DFT results

We ran rVV10 on Ge2Te3Se [Cm, monoclinic] and found that its cell volume per atom is 33 Å^3/atom.
When Sn2Sb2Te5 [P-3m1] is calculated with rVV10 (remark: without LO-TO splitting), the top zone-centre optical mode is 148 cm⁻¹.
When MgZnO2 [R3m, rhombohedral] (at a pressure of 10 GPa) is calculated with DD-RSH-CAM, the calculated minimum direct energy gap is 5.333 eV. Experiment gives MgZnO2 (alloy, P63mc) a band gap of 4.5 eV (film).
When CaBi2HfO6 [R3] is calculated with HSE06 hybrid DFT, the lattice parameter a is 5.928 Å, the cell parameter along the c axis is 15.06 Å, the density ρ is 7.964 g/cc, the average nearest-neighbor distance ⟨dNN⟩ is 2.137 Å, the shortest center-to-vertex distance in the Bi coordination polyhedron is 2.176 Å and the longest Bi–neighbour distance in the first coordination sphere is 2.727 Å.
We ran HISS on L12 Fe3Ga [Pm-3m, cubic] and found that its lowest zone-center optical phonon frequency (negative if imaginary) is 196.4 cm⁻¹.
We ran DFT-LDA on Ta2AlC [R-3m, rhombohedral] and found that its average DOS within approximately ±0.2 eV of the Fermi level is 0.628 states/eV per atom and its ⟨vF⟩ is 4.147 10⁵ m/s.
When Cd2MgSeTe2 [Imm2] is calculated with r2SCAN meta-GGA, the density ρ is 5.004 g/cc, the average nearest-neighbor distance ⟨dNN⟩ is 2.723 Å, the lattice parameter a is 4.520 Å, the cell parameter along the b axis is 4.532 Å, the cell parameter along the c axis is 18.90 Å and the average Mg-site bond length (4 nearest neighbors) is 2.695 Å.
We ran HSE06 hybrid DFT on CaCuP [P63/mmc, hexagonal] and found that its cell volume per atom is 19 Å^3/atom.